{"formula": "rhombohedral HfSe₂", "sg": "R-3m", "case": "non-spin-polarized", "xc": "r2SCAN+rVV10", "average volume per atom [Å³ per atom]": 25.9}
{"formula": "RbLuSb2O7", "sg": "Ima2", "xc": "r²SCAN", "average volume per atom [Å³ per atom]": 13.4}
{"formula": "rhombohedral Mg₃O₄Zn₂", "sg": "R-3m", "case": "non-spin-polarized", "xc": "r²SCAN", "average volume per atom [Å³ per atom]": 11.0}
{"formula": "trigonal AlCu₃P₂", "sg": "P3m1", "xc": "r2SCAN+rVV10", "average volume per atom [Å³ per atom]": 15.3}
{"formula": "orthorhombic BaInSi₂Y₃", "sg": "Pmmn", "xc": "r²SCAN", "average volume per atom [Å³ per atom]": 28.5}
{"formula": "delafossite CuFeO₂", "sg": "R-3m", "xc": "r2SCAN+U", "average volume per atom [Å³ per atom]": 11.5, "experiment": "volume = 11.41 Å³/atom (diffraction)"}
{"formula": "tetragonal BGe₂Na₂Ru₂", "sg": "I4/mmm", "xc": "r²SCAN", "average volume per atom [Å³ per atom]": 17.8}
{"formula": "CrF3", "sg": "Imma", "xc": "r2SCAN+U", "average volume per atom [Å³ per atom]": 12.5}
{"formula": "tetragonal Ge₂Se₅", "sg": "I4₁cd", "xc": "r2SCAN+rVV10", "average volume per atom [Å³ per atom]": 27.5}
{"formula": "Zr6SnSi2", "sg": "P-62m", "xc": "r²SCAN", "average volume per atom [Å³ per atom]": 21.0}
{"formula": "tetragonal Cu₂GeMgTe₄", "sg": "I-42m", "xc": "r2SCAN+rVV10", "average volume per atom [Å³ per atom]": 28.0}
{"formula": "MgZr2CN2", "sg": "P-3m1", "xc": "r²SCAN", "average volume per atom [Å³ per atom]": 12.1}
{"formula": "AlSiTe3", "sg": "P-31m", "xc": "r²SCAN", "average volume per atom [Å³ per atom]": 30.6}
{"formula": "orthorhombic AlOPZn", "sg": "Pca2₁", "xc": "r2SCAN+rVV10", "average volume per atom [Å³ per atom]": 15.3}
{"formula": "monoclinic InNiO₃", "sg": "P2₁/c", "xc": "r2SCAN+U", "average volume per atom [Å³ per atom]": 10.2}
{"formula": "monoclinic La₂NiO₅", "sg": "Pc", "xc": "r2SCAN+U", "average volume per atom [Å³ per atom]": 13.2}